UB$_{4}$ (P4/mbm)
functional: r²SCAN+rVV10
cohesive energy: 6.80 eV per atom
lab value: cohesive energy 6.36 eV per atom (tetragonal, atomization energy from thermochemical data at 298 K)

cubic perovskite PbCsCl$_{3}$
functional: PBE+D3
c$_{33}$: 55.7 GPa
c$_{44}$: 5.2 GPa
c$_{66}$: 5.2 GPa
lab value: C44 5.04 GPa (by ultrasound)

orthorhombic perovskite OsNaO$_{3}$
functional: vdW-DF-cx
V/N: 11 A^3/atom

Ta$_{2}$NiBa$_{3}$O$_{9}$ (P$\bar{3}$m1)
functional: revPBE
remark: of the electrons alone, at long wavelengths
optical refractive index: 2.30
birefringence magnitude: 0.0101

Ni$_{31}$Si$_{12}$ (P321)
functional: revPBE+D3
c$_{33}$: 352 GPa
c$_{44}$: 72.1 GPa
c$_{66}$: 86.8 GPa

Ir$_{3}$La (R$\bar{3}$m)
functional: vdW-DF2
V/N: 21 A^3/atom

B2 AlNi
functional: r²SCAN+rVV10
enthalpy of formation: -0.7 eV per atom
lab value: formation enthalpy -0.6136 eV/atom (cubic, 298 K)

β-MnS (F-43m)
functional: r²SCAN+D4
Mn spin moment: 4.10 μB
lab value: ordered moment 5 μB (β, zinc blende, for Mn)

CsPbI2Br (Pnma), on the r2SCAN+rVV10 structure
functional: r²SCAN with spin-orbit coupling
calculated E$_{g}$^dir: 1.09 eV

rocksalt ThS
functional: PBE
enthalpy of formation: -1.8 eV per atom
lab value: formation enthalpy -399.6 kJ/mol (298 K)

MAX-phase V$_{2}$GeC
functional: PBE+D3
c$_{33}$: 312 GPa
c$_{44}$: 168 GPa
c$_{66}$: 89.8 GPa

MnPS3 (C2/m)
functional: vdW-DF3-opt2
remark: in its own antiferromagnetic order
magnetic moment per atom: 0.0 μB per atom

NiB (Cmcm)
functional: HSE06+D3
a-axis lattice constant: 2.830 Å
cell length b: 7.296 Å
lattice parameter c: 2.937 Å
lab value: a = 2.925, b = 7.396, c = 2.966 Å (diffraction, on the paper's own axes)

CdEr$_{2}$S$_{4}$ spinel
functional: PBEsol
a-axis lattice constant: 11.051 Å
lab value: a = 11.135 Å (spinel)

H$_{3}$PO$_{4}$ (P2$_{1}$/c)
functional: r2SCAN
calculated E$_{g}$^dir: 6.68 eV

Sc$_{2}$Cu$_{2}$Sr$_{3}$O$_{5}$S$_{2}$ (I4/mmm)
functional: B3LYP
calculated E$_{g}$^dir: 3.21 eV
lab value: band gap 3.14 eV (undoped)